First-principles data

| compound | symmetry | system | theory | vacuum work function [eV] | lab value |
|---|---|---|---|---|---|
| Co3Ni3C | P31m | (10-10) surface | PBEsol | 4.54 | - |
| (110) MnCo2Rh surface | F-43m, No. 216 | - | r2SCAN | 4.71 | - |
| rhombohedral Sb | R-3m | (0001) surface | r²SCAN+D4 | 4.24 | Sb (rhombohedral, R-3m): work function 4.6 eV |
| FeRu2B | P63/mmc | (10-12) surface | r2SCAN | 4.77 | - |
| (111) Ti2BC surface | Cmcm, No. 63 | - | r2SCAN | 4.19 | - |
| (210) IrSi surface | P213, No. 198 | - | r2SCAN | 5.05 | IrSi (Pnma): work function 5.08 eV (photoemission in UHV) |
| Ta4MnC3 | P63/mmc | (10-10) surface | r2SCAN | 3.83 | - |
| (103) HgSnGeAs2 surface | Imma, No. 74 | - | r²SCAN+rVV10 | 4.57 | - |
| (100) pyrite-type CoTe2 surface | - | - | r²SCAN+rVV10 | 4.61 | - |
| (0001) Hf3O surface | R-3c, No. 167 | - | r2SCAN | 4.29 | - |
| (112) Ni5Pt2 surface | C2/m, No. 12 | - | r2SCAN | 4.96 | - |
| LaCrCoSi2 | P4/nmm | (103) surface | PBEsol | 3.69 | - |
| (211) Cu2MnAl Heusler alloy surface | Fm-3m, No. 225 | - | r2SCAN | 4.29 | - |
| (100) MgPt surface | P213, No. 198 | - | r2SCAN | 4.12 | - |
| Ti2Mn3Al | C2/m | (22-1) surface | r2SCAN | 4.22 | - |
| (211) LaCoB4 surface | Pbam, No. 55 | - | r2SCAN | 3.10 | - |
| (11-20) FeCuGa surface | P63/mmc, No. 194 | - | r2SCAN | 4.75 | - |
| (10-15) Zr3Ta2N4 surface | P63/mmc, No. 194 | - | PBEsol | 3.80 | - |
| (10-10) Ti2CuBe3 surface | P63/mmc, No. 194 | - | r2SCAN | 3.63 | - |
| (10-1) V2BeP surface | P21/m, No. 11 | - | r2SCAN | 4.48 | - |
| (100) MgPtTe surface | F-43m, No. 216 | - | r²SCAN+rVV10 | 4.20 | - |
| NiPd2Zn | Fm-3m | (101) surface | r2SCAN | 4.50 | - |
| NiTh5N4 | Cmcm | (111) surface, no spin | r2SCAN | 2.58 | - |
| (10-1) Y2NiIr surface | P21/m, No. 11 | without spin polarization | r2SCAN | 3.43 | - |
| (101) Th2NiC surface | Cmcm, No. 63 | without spin polarization | r2SCAN | 2.89 | - |
| (411) LiCa4AuSi2 surface | I4/mcm, No. 140 | - | r2SCAN | 2.88 | - |
| (211) CsCl-type TiRe surface | - | - | r2SCAN | 4.11 | - |
| (10-1) Mo2O3 surface | P21/m, No. 11 | - | r2SCAN | 4.13 | - |
| NiGa | P213 | (110) surface, no spin | PBEsol | 4.73 | - |
| Ta3Te | C2/m | (001) surface | r2SCAN | 4.66 | - |
| (011) Cs2MgAu4 surface | Pnma, No. 62 | - | r2SCAN | 2.91 | - |
| (20-23) Zr3O surface | P6222, No. 180 | - | PBEsol | 3.09 | - |